Compound, Symmetry, measured, Functional, Remark, Magnetic moment [μ_B/atom]
CdI2-type manganese iodide, -, -, vdW-DF2, in its own antiferromagnetic order, 0.0
hexagonal close-packed terbium, -, saturation moment per atom = 9.34 μB (magnetization), BLYP, 4f moments left out, 0.0
rock-salt uranium monoxide, -, -, BLYP, -, 1.1
iron aluminate spinel, -, -, HSE06 hybrid DFT, in its own antiferromagnetic order, 0.0
beta1-trinickel silicide, -, -, revPBE+D3, -, 0.0
MoF5, C2/m, -, DFT (PBE), it relaxed far from the starting structure, 0.0
β-AuTi3, "Pm-3n, No. 223", -, r2SCANh, -, 0.0
B2 nitinol, -, -, vdW-DF2, -, 0.0
C15 ZrCr2, Fd-3m, -, revPBE+D3, -, 0.0
AlCTi2 MAX phase, "P6_3/mmc, No. 194", -, vdW-DF3-opt2, -, 0.0
monoclinic molybdenum dioxide, "P2_1/c, No. 14", -, revPBE+D3, -, 0.0
Heusler Co2FeGe, -, saturation moment per atom = 1.43 μB (L2_1), LAK, -, 1.5
spessartine (Al2Mn3O12Si3), -, -, PBE+U, in its own antiferromagnetic order, 0.0
CdI2-type VCl2, P-3m1, -, RPBE, it relaxed far from the starting structure; in its own antiferromagnetic order, 0.0
α-manganese sesquioxide, "Pbca, No. 61", -, revPBE, in its own antiferromagnetic order, 0.0
LiMnPO4 (lithium manganese phosphate), "Pnma, No. 62", -, DFT (PBE), in its own antiferromagnetic order, 0.0
fcc calcium, "Fm-3m, No. 225", -, DFT-LDA, -, 0.0
alpha-iron, -, saturation moment per atom = 2.2 μB (bcc), OFR2, -, 2.1
EuIrGe3, I4mm, "saturation moment per atom = 1.4 μB (single crystal, in a saturating field, high-field magnetization)", rVV10, in its own antiferromagnetic order, 0.0
As2EuIn2, "P6_3/mmc, No. 194", "saturation moment per atom = 1.38 μB (single crystal, in a saturating field, 2 K, magnetization isotherm)", HSEsol, -, 1.4
HgCr2Se4 (mercury chromium selenide), "Fd-3m, No. 227", "net moment = 0.857 μB/atom (give or take 0.1, at 2 K, by magnetometry, on a single crystal)", BLYP, -, 0.9
rock-salt chromium nitride, "Fm-3m, No. 225", -, SCAN, in its own antiferromagnetic order, 0.0
YbB6 (ytterbium hexaboride), "Pm-3m, No. 221", -, AM05, -, 0.0
tetragonal uranium disilicide, -, -, rev-vdW-DF2, in its own antiferromagnetic order, 0.0
B2 IrLu, -, -, HSE06 hybrid DFT, -, 0.0
Mn5Si3O12, Ia-3d, -, DFT (PBEsol), in its own antiferromagnetic order, 0.0
MnPS3 (manganese phosphorus trisulfide), "C2/m, No. 12", -, DFT (PBE), in its own antiferromagnetic order, 0.0
h-lutetium manganite, "P6_3cm, No. 185", -, vdW-DF3-opt2, -, 0.3
K2Mn(SO4)2·2H2O, "P-1, No. 2", -, vdW-DF-cx, in its own antiferromagnetic order, 0.0
Al20LaTi2, "Fd-3m, No. 227", -, rVV10, -, 0.0
BaF4Fe, "Cmc2_1, No. 36", -, HSE06 hybrid DFT, in its own antiferromagnetic order, 0.0
wolframite-type manganese tungstate, -, -, B3LYP, in its own antiferromagnetic order, 0.0